{"compound": "Y3ScPd2", "space_group": "Immm", "method": "r2SCAN", "volume per atom [Å^3/atom]": 24.7}
{"compound": "Be2Br3Cl", "space_group": "Cm", "method": "r2SCAN+rVV10", "volume per atom [Å^3/atom]": 25.3}
{"compound": "LiBaInF6", "space_group": "P-31c", "method": "r2SCAN", "volume per atom [Å^3/atom]": 15.9}
{"compound": "CeHf3N4", "space_group": "R-3m", "method": "r2SCAN", "volume per atom [Å^3/atom]": 12.5}
{"compound": "Na2Zn2O3", "space_group": "P21/c", "method": "r2SCAN", "volume per atom [Å^3/atom]": 12.7, "experiment": "volume 12.91 Å³/atom (diffraction)"}
{"compound": "BaPd2Zn2", "space_group": "Fddd", "method": "r2SCAN", "volume per atom [Å^3/atom]": 22.4}
{"compound": "Pd2InS3", "space_group": "P-3m1", "method": "r2SCAN", "volume per atom [Å^3/atom]": 19.0}
{"compound": "GdHBrCl", "space_group": "P-6m2", "method": "r2SCAN+rVV10", "volume per atom [Å^3/atom]": 21.3}
{"compound": "Sr6Si5N2", "space_group": "Pmmn", "method": "r2SCAN", "volume per atom [Å^3/atom]": 24.7}
{"compound": "Ba2RhAuAs2", "space_group": "P-6m2", "method": "r2SCAN+rVV10", "volume per atom [Å^3/atom]": 26.1}
{"compound": "Ti3InO", "space_group": "Pm-3m", "method": "r2SCAN", "volume per atom [Å^3/atom]": 14.8}
{"compound": "Ni7Pd2As2", "space_group": "P-1", "method": "r2SCAN", "volume per atom [Å^3/atom]": 12.2}